DFT results

- Pt4Co2Ge3 (Amm2), +1% biaxial strain in the (001) plane: MACE-MPA-0 (machine-learned potential) energy relative to the unstrained cell 1.636 meV/atom, mean in-plane stress, positive in tension 1.776 GPa
- MgNb2O6 (magnesium niobate) (P42/mnm): MACE-MPA-0 (machine-learned potential) formation energy -2.78 eV per atom; vs observed: MgNb2O6 (Pbcn): formation enthalpy -2576 kJ/mol (powder, DSC heat of reaction of MgO with Nb2O5)
- magnesium cadmium zinc oxide (Mg2CdZn3O6) (Cm), under biaxial strain of +1% in the (001) plane, other dimensions fixed: MACE-MPA-0 (machine-learned potential) energy relative to the unstrained cell 1.896 meV/atom, mean in-plane stress, positive in tension 2.276 GPa
- YScGa2N4 (Cm), at 3 GPa: PET-OMAD-S (machine-learned potential) volume 11.2 Å³ per atom
- BiSbO4 (bismuth antimonate) (P-1), at 5 GPa: PET-MAD-S 1.6 (machine-learned potential) enthalpy relative to the P-4m2 structure -318.8 meV/atom
- Sn3C2Ge (P63mc), biaxial ε∥ = -0.75%, (0001) plane: revTPSS volume 19.6 Å³ per atom
- intermetallic Pd3Ag3Sn2 (Pmm2): DFT (PBE) computed band gap 0.00 eV
- Cu2GaAlO4 (P-3m1), +0.5% uniaxial strain along [11-20]: DFT-LDA energy relative to the unstrained cell 0.194 meV/atom, uniaxial stress, positive in tension 1.210 GPa
- C40 tantalum disilicide: DFT (r2SCAN) density of states within about 0.2 eV of the Fermi level 0.314 states/eV per atom
- BaTiO3 (barium titanate) (Pm-3m), lattice parameters set to PbTiO3 values: DFT (PBEsol) Poisson's ratio (Hill average) 0.245, longitudinal speed of sound in a polycrystal 7.758 km/s, transverse speed of sound in a polycrystal 4.506 km/s, elastic Debye temperature 649.1 K; vs observed: unstrained BaTiO3 (P4mm): Poisson's ratio 0.3 (ceramic, approximate value), longitudinal speed of sound 5.47 km/s (thickness mode of piezoelectric plate), transverse speed of sound 3.03 km/s (density 5.5 g/cm3)
- intermetallic V3Cr (Fm-3m): DFT (PBEsol) lowest optical phonon at the zone centre (negative if imaginary) 252.8 cm⁻¹
- Li2O (Fm-3m), +2.4% biaxial strain in the (001) plane: PBE0@PBE computed smallest direct gap 7.200 eV
- barium hafnium zirconium telluride (Ba2HfZrTe6) (P-3m1), at 3 GPa: DFT (PBE) lattice constant a 7.617 Å, lattice constant c 6.445 Å, density 6.717 g/cm³, mean distance to the nearest neighbour 3.046 Å
- Nb2CN (P3m1): DFT (PBE) lattice constant a 3.294 Å, lattice constant c 5.828 Å, density 6.424 g/cm³, mean distance to the nearest neighbour 2.031 Å, shortest distance from N to its first shell of neighbours 2.031 Å, longest distance from N to its first shell of neighbours 2.101 Å
- K2SeBr6 (potassium hexabromoselenate) (Fm-3m): GLLB-SC electron effective mass 0.37 electron masses
- ZrHf2S5Te (P3m1): PBE+D3(BJ) lattice constant a 3.640 Å, lattice constant c 17.75 Å, density 6.002 g/cm³, mean distance to the nearest neighbour 2.578 Å, shortest distance from S to its first shell of neighbours 2.505 Å, longest distance from S to its first shell of neighbours 2.568 Å
- ZrCl4 (P2/c), -2.4% uniaxial strain along [100]: PBE+D3(BJ) computed smallest direct gap 3.648 eV
- ZrZn4Sb2As2 (P4/mmm), biaxial ε∥ = +3%, (001) plane: DFT (PBEsol) volume 22.8 Å³ per atom
- WMoO6 (P4cc), -1% biaxial strain in the (110) plane: revPBE (remark: doubtful) hole mass (harmonic mean over directions) 1.805 m_e
- intermetallic CoNiCu (P3m1), ε_[1-100] = -2%, uniaxial: EAM (force field) energy relative to the unstrained cell 2.817 meV/atom, uniaxial stress, positive in tension -4.003 GPa
- RbCSeF3 (P21/c): DFT (PBEsol) elastic Debye temperature 134.9 K
- intermetallic Mn3Fe9Co4 (Pmmm), ε_[001] = -1.5%, uniaxial: DFT (PBE) longest distance from Co to its first shell of neighbours 2.458 Å, mean transverse strain 0.549 %
- hafnium tantalum vanadium carbide (Hf2Ta3V2C7) (R3m): DFT (PBE) density of states within about 0.4 eV of the Fermi level 0.343 states/eV per atom
- cobalt zinc oxide (CoZnO2) (P3m1), antiferromagnetic order between adjacent (0001) planes: DFT (PBE) magnetic moment 0.00 μB per atom